{"compound": "Na3GaAs2", "space_group": "Ibam", "method": "HSE06", "calculated minimum direct energy gap [eV]": 1.39}
{"compound": "CaNi4Ga2", "space_group": "P42/mnm", "method": "r2SCAN", "mean atomic volume [Å³/atom]": 14}
{"compound": "V3PdAu2 (001) surface", "space_group": "Pmmn", "method": "r2SCAN", "specific surface energy [J/m²]": 1.5}
{"compound": "strontium oxyorthosilicate", "space_group": "P4/ncc", "method": "r2SCAN", "mean atomic volume [Å³/atom]": 14, "experimental value": "volume 14.45 Å³/atom (diffraction)"}
{"compound": "Co6C9H14Se6", "space_group": "Cm", "method": "r2SCAN", "E_f [eV/atom]": -0.2}
{"compound": "La5Al11", "space_group": "Imm2", "method": "r2SCAN", "mean atomic volume [Å³/atom]": 26}
{"compound": "CaMgCoSnS4", "space_group": "Pm", "method": "r2SCAN", "magnetic moment [μ_B/atom]": 0.0}
{"compound": "Sr3Fe2O5F2", "space_group": "I4/mmm", "method": "HSE06", "calculated bandgap [eV]": 3.7}